First-principles data

Cs2 H1 K1 O8 Se2 in C2/m; HSE06 hybrid DFT; calculated minimum direct band gap: 6.095 eV
Hf4 N3 in R-3m, +1.5% biaxial strain in the (0001) plane; DFT (PBEsol); calculated bandgap energy: 0.00 eV
Fe1 Pd8 in I4/mmm; SevenNet-0 (machine-learned potential); incompressibility: 157 GPa
Al3 Mn4 in I4/mmm; r2SCAN meta-GGA; V/N: 11.7 Å^3/atom
Au3 Mo1 in Pmmn; r2SCAN meta-GGA (remark: doubtful); reflectance (589 nm): 50.34 %; n at 589 nm: 3.471; optical constant k at λ = 589 nm: 2.823; n at 193 nm: 1.441; optical constant k at λ = 193 nm: 2.202
Ge4 Ni1 Ti1 in F222; HSEsol+SOC; calculated bandgap energy: 0.00 eV
Cr2 Cu2 Pb2 S5 Te1 in Pm; mBJ; largest atomic spin magnetic moment: 2.809 Bohr magnetons
Al1 N2 Nb3 in P63/mmc; r2SCAN+rVV10; DOS near EF (about ±0.4 eV): 0.568 states/eV per atom
Ba1 Nb7 O9 in P4/mmm; r2SCAN meta-GGA; lattice parameter a: 4.201 Å; lattice parameter c: 12.44 Å; D_calc: 7.043 g/cm3; average nearest-neighbor distance: 2.141 Å; vs observed: a = 4.195, c = 12.426 Å (diffraction)
Cs2 K1 Rb1 Se6 in Cm; MS0; calculated minimum direct band gap: 1.446 eV
Al2 Ir3 Ta1 in P63/mmc; DFT (PBEsol); min. optical phonon freq. at Γ (imag. as negative): 58.49 cm-1
O8 Ta3 in Pmma, +1.5% uniaxial strain along [010]; DFT-LDA; DOS near EF (about ±0.4 eV): 0.409 states/eV per atom